SSnTe in P21/c, #14 / r2SCAN+rVV10 / volume: 32.6 Å³ per atom
Lu7Pd2Te2 in Imm2, #44 / r2SCAN / volume: 25.4 Å³ per atom [experiment: volume 25.34 Å³/atom (diffraction)]
CuGe12Sb3Si16 in P1, #1 / r2SCAN / volume: 22.2 Å³ per atom
wurtzite GaAs in P63mc / HSE06+D3 / volume: 22.1 Å³ per atom [experiment: GaAs (F-43m): volume 22.59 Å³/atom (diffraction)]
BeGe2N4Zn in I-4, #82 / HSE06 / volume: 10.2 Å³ per atom
Ta3Mo3N4 in P4mm / r2SCAN / volume: 11.6 Å³ per atom
B53MgY27 in P-6m2, #187 / r2SCAN / volume: 12.3 Å³ per atom
WZ indium phosphide / HSE06 / volume: 25.7 Å³ per atom [experiment: InP (F-43m): volume 25.41 Å³/atom (diffraction)]